hexagonal H2CdO2, P_O, under -1.6% of biaxial strain in the (0001) plane (on the ordered crystal's own axes), 1 in 12 by PBE+D3(BJ) (remark: doubtful) → largest spin moment on one atom 0.308 μB
Mg3NiF8 in No. 10 by WC → largest spin moment on one atom 1.711 μB
AgInCr4Se8 in F-43m by LDA → largest spin moment on one atom 3.273 μB
NaRuO2 in No. 166 by optB88-vdW → largest spin moment on one atom 0.858 μB
orthorhombic CoTe2 in No. 58, (001) surface, 5.9 Å film by PBE → largest spin moment on one atom 0.750 μB
GeCr2SiSe6 in R3 by HSEsol → largest spin moment on one atom 3.114 μB
Al6InGeP6As2 in No. 1, middle pair by optB88-vdW → largest spin moment on one atom 0.000 μB
VNiSi in No. 216, (110) surface, 5.7 Å film by AM05 → largest spin moment on one atom 0.489 μB
Sr3ZrTiRuO9 in No. 156 by HSEsol → largest spin moment on one atom 1.143 μB
Ba3ZrSn2O9 in No. 164, neutral V_Ba (site 2 of 2), 45-atom cell by r2SCAN → largest spin moment on one atom 0.102 μB
brucite-type H2FeO2 by HSE03 → largest spin moment on one atom 3.694 μB [experiment: ordered moment = 3.5 μB (for Fe, 10 K, neutron powder diffraction)]
Li6VBr4Cl4 in No. 139 by rSCAN → largest spin moment on one atom 2.652 μB
rhombohedral CrBr3, free-standing 2D crystal, 1 layer by LDA → largest spin moment on one atom 3.227 μB
half-Heusler ZrCoBi, neutral Bi_Co, 24-atom cell by RPBE → largest spin moment on one atom 0.000 μB
CeTe3 in No. 63 by PBE+D3(BJ) → largest spin moment on one atom 0.669 μB
AuH4CoO4 in No. 2 by HSE06 → largest spin moment on one atom 2.056 μB